DFT results

Mg2AuCu in No. 225 by HSEsol+SOC -> calculated bandgap 0.00 eV
NbWSi in No. 62, fixed HfWSi cell by DFT-PBEsol -> frequency of the lowest Γ-point optical mode (negative values denote imaginary frequencies) 83.72 1/cm
Pb4MgS3Se2 in No. 107 by DFT-HSE06 -> calculated bandgap 1.22 eV
Pd2CuAl3 in No. 123 by DFT-HSE06 -> heat of formation -0.78 eV atom⁻¹
MgZnCd2Te3Se in No. 8 by PBEsol+D3(BJ) -> hole effective mass (harmonic mean over directions) 0.215 m_0
LuHfN in P-6m2 by DFT-PBEsol (remark: without LO-TO splitting) -> highest-frequency Γ mode without LO–TO splitting 557 1/cm
LiIrAs2O6 in R3 by DFT-PBEsol -> average electron effective mass 0.82 m_0
alpha-ditantalum carbide by DFT-PBEsol -> density of states within about 0.4 eV of the Fermi energy 0.276 states/eV per atom, highest zone-center phonon frequency of the computed cell 692.2 1/cm
Ba2SnTe3 in No. 164 by PET-OMat-S (machine-learned potential) -> Hill shear modulus 17.19 GPa, VRH Young's modulus 43.57 GPa, C11 51.33 GPa, C12 15.89 GPa, C13 24.67 GPa, C33 48.39 GPa
BaSi2 (barium silicide) in No. 191 by DFT-HSE06 (remark: without LO-TO splitting) -> highest-frequency Γ mode without LO–TO splitting 448 1/cm; vs measured: BaSi2 (orthorhombic, Pnma): highest zone-centre phonon 486 cm⁻¹ (film, Raman microscopy)
LaLuCo2Si2 in No. 74 by DFT-PBEsol (remark: doubtful: two programs disagree under PBEsol) -> density of states within about 0.4 eV of the Fermi energy 0.693 states/eV per atom
Ga4P3Sb in I-42m by r2SCAN+SOC (remark: doubtful: it includes the strain energy of another functional's geometry) -> heat of formation -0.41 eV atom⁻¹
BaCaBeSb2 in No. 36 by DFT-PBEsol -> volume per atom 28.9 Å³ per atom
CaAl2S4 (calcium thioaluminate) in No. 66 by DFT-r2SCAN -> volume per atom 22.0 Å³ per atom
γ-molybdenum monocarbide in No. 187, +1% equibiaxial strain in (0001) by DFT-HSE06 -> calculated bandgap 0.00 eV; vs measured: unstrained MoC (NaCl type, Fm-3m): band gap 0 eV (a metal, no gap)
Bi2SSe2 in R-3m by PET-OMAD-S+D3(BJ) (machine-learned potential) -> volume per atom 25.6 Å³ per atom